## titanium mononitride (P63/mmc), starting from the P63/mmc structure
MACE-MPA-0 (machine-learned potential) results
volume: 11.0 Å³/atom
experiment: TiN (Fm-3m): volume = 9.49 Å³/atom (diffraction)

## Al5Mn (Amm2)
HSE06 results
volume: 14.0 Å³/atom

## Si5C2Ge2Sn (R3m)
PBEsol results
volume: 17.1 Å³/atom

## ilmenite nickel titanium oxide (R-3), -0.5% [0001] uniaxial strain
B3LYP results
remark: not the ground state
volume: 10.3 Å³/atom
experiment: unstrained NiTiO3 (R-3): volume = 10.08 Å³/atom (diffraction)

## GaAuHf (F-43m)
WC results
volume: 19.9 Å³/atom

## LuAcNa2Se4 (P2/m)
r²SCAN+SOC results
volume: 27.6 Å³/atom

## NbTaHf2N4 (P3m1)
r2SCAN results
volume: 11.1 Å³/atom

## double perovskite InNaCs2Br6
HSE06 results
volume: 35.7 Å³/atom

## AlGa3As2Sb2 (Pmm2), (100) plane strained biaxially by +0.8%
TM results
volume: 25.7 Å³/atom

## Mo2BGe (P63/mmc)
PET-OMat-S (machine-learned potential) results
volume: 13.7 Å³/atom

## SrZn2O3 (Immm), -1.5% biaxial strain in the (001) plane
MACE-MPA-0 (machine-learned potential) results
volume: 12.6 Å³/atom

## BaSr3Ni4Si4 (I4mm)
r2SCAN results
volume: 24.5 Å³/atom

## NbCaO3 (R-3c)
SevenNet-0 (machine-learned potential) results
volume: 12.8 Å³/atom

## Cd4STeSe2 (Pc)
HISS results
volume: 29.0 Å³/atom

## MgScPdZn (Imm2)
PBEsol results
volume: 16.9 Å³/atom

## AlInO3 (R3m), +0.5% [11-20] uniaxial strain
r²SCAN+rVV10 results
volume: 10.8 Å³/atom

## Ni2Ir2GeSi (P4mm)
r2SCAN results
volume: 12.7 Å³/atom

## magnesium metagermanate (Pmma)
PET-OMat-S+D3(BJ) (machine-learned potential) results
volume: 11.5 Å³/atom
experiment: MgGeO3 (C2/c): volume = 10.88 Å³/atom (293 K, diffraction)

## Sc2PAs (R-3m)
optB88-vdW results
volume: 19.7 Å³/atom

## La2SeO5 (Aem2), under an applied pressure of 8 GPa
r2SCAN results
volume: 15.2 Å³/atom

## HgCd5S4Te2 (P3m1)
HISS results
volume: 28.1 Å³/atom

## GaCd2NaSe4 (Pmn21)
MACE-MPA-0+D3(BJ) (machine-learned potential) results
volume: 27.8 Å³/atom

## ZnCoMn2 (P4mm), under an applied pressure of 10 GPa
PBEsol results
remark: doubtful
volume: 10.8 Å³/atom

## Zn3PdRh2 (P4/mmm), (100) plane strained biaxially by +1%
HSE06 results
volume: 13.8 Å³/atom

## MgLaCu2Ge2 (P-3m1)
PBEsol results
volume: 18.0 Å³/atom

## Al2AgS3I (Cm)
OFR2 results
volume: 23.9 Å³/atom

## ZnMgSe2 (P-4m2)
mBEEF results
volume: 24.8 Å³/atom

## PdLaSi (P-6m2), -1.2% [1-100] uniaxial strain
PBEsol results
volume: 21.7 Å³/atom

## CdAgPdBa (R3m)
WC results
volume: 26.1 Å³/atom

## CuRhTe4 (P2/m), under an applied pressure of 8 GPa
MACE-MPA-0 (machine-learned potential) results
volume: 22.2 Å³/atom

## sodium tetraiodoindate (I-4)
MACE-MPA-0 (machine-learned potential) results
volume: 52.8 Å³/atom
experiment: NaInI4 (P21/c): volume = 42.34 Å³/atom (diffraction)

## Al2InPAs2 (Imm2), under an applied pressure of 4 GPa
MACE-MPA-0 (machine-learned potential) results
volume: 23.1 Å³/atom